TiNb2TaO8 (space group Pm); r2SCAN; lattice parameter a 4.828 Å; b-axis length 2.956 Å; c-axis lattice parameter 9.689 Å; theoretical density 6.516 g/cc; mean nearest-neighbour (NN) spacing 1.969 Å; angle between the a and c axes of the conventional cell 90.80 degrees
BeCd3S2Se2 (space group P3m1); PBEsol; lowest ω_opt(Γ) (< 0 if imaginary) 26.26 cm^-1
TiTaN2 (space group P4/mmm, no. 123); LAK; density of states within about 0.2 eV of the Fermi energy 0.431 states/eV per atom
IrPtNi6Si8 (space group Pm, no. 6), +2.4% (001) biaxial strain; PBEsol; volume per atom 12.8 A^3/atom
ZrW2Mo (space group P2/m, no. 10); PBE; bulk modulus B 219 GPa
Cu3Se2Te (space group P3m1, no. 156); PBE; computed VBM–CBM gap 0.00 eV
SnSSe, freestanding sheet; GLLB-SC; computed VBM–CBM gap 1.91 eV
PbZrNSb (space group P3m1); PBE; formation energy -0.51 eV/atom
MnNi7O8 (space group Fm-3m, no. 225); PBE+U; magnetization M 0.19 μB per atom
TiSiC2 (space group P6_3mc, no. 186), -4.5% axial strain along [1-100] at fixed cross-section; SevenNet-l3i5 (machine-learned potential) (remark: without LO-TO splitting); highest optical phonon frequency at Γ 792 cm^-1
Al2ScInN4 (space group I-4m2, no. 119); PBEsol (remark: without LO-TO splitting); highest optical phonon frequency at Γ 642 cm^-1
Ba2MgBr6 (space group P-3m1); PBE; hole effective mass (harmonic mean over directions) 3.561 m_0
cubic perovskite SrZrO3; GLLB-SC; computed minimum direct energy gap 6.622 eV
AlB2-type HfB2 (space group P6/mmm), at 16 GPa; PET-OMAD-S (machine-learned potential) (remark: without LO-TO splitting); highest optical phonon frequency at Γ 837 cm^-1
Li3PS4 (space group I-42m, no. 121), at a pressure of 5 GPa; PBEsol; theoretical density 2.188 g/cc; mean nearest-neighbour (NN) spacing 2.142 Å; min. P–1NN distance 2.035 Å; largest P–ligand distance in the first coordination shell 2.035 Å; volume strain εV -10.82 %
ordered W0.125Mo0.875N (space group P3m1, no. 156); MS2; density of states within about 0.4 eV of the Fermi energy 0.386 states/eV per atom
TaGe (space group F-43m, no. 216); PBEsol (remark: doubtful: the cell is unstable against strain in DFT); elastic constant C11 105.3 GPa; elastic constant C12 94.20 GPa; elastic constant C44 -14.49 GPa
AgHgAsS3 (space group Cc, no. 9), +1% (001) biaxial strain; PBE+D3; conduction-band effective mass 0.52 m_0
ZrTaGe2 (space group R-3m); PET-OMat-S (machine-learned potential); volume per atom 19.3 A^3/atom
ordered Sn0.25Ge0.75Se (space group Pm, no. 6); PBEsol; volume per atom 23.0 A^3/atom
B1 CdTe; MACE-MPA-0 (machine-learned potential); volume per atom 29.0 A^3/atom [lab value: CdTe (F-43m): volume 34.01 Å³/atom (diffraction)]
LiBS2 (space group P3m1, no. 156), ε_[0001] = +2%, uniaxial; rev-vdW-DF2; computed VBM–CBM gap 0.85 eV
SrCr2P2 (space group Cccm, no. 66); PBE; magnetization M 0.00 μB per atom
NbO2 (space group Pbca), +1% biaxial strain in the (001) plane; MACE-MPA-0 (machine-learned potential); strain energy Es 2.094 meV atom⁻¹; half-trace of the in-plane stress tensor (compression negative) 3.071 GPa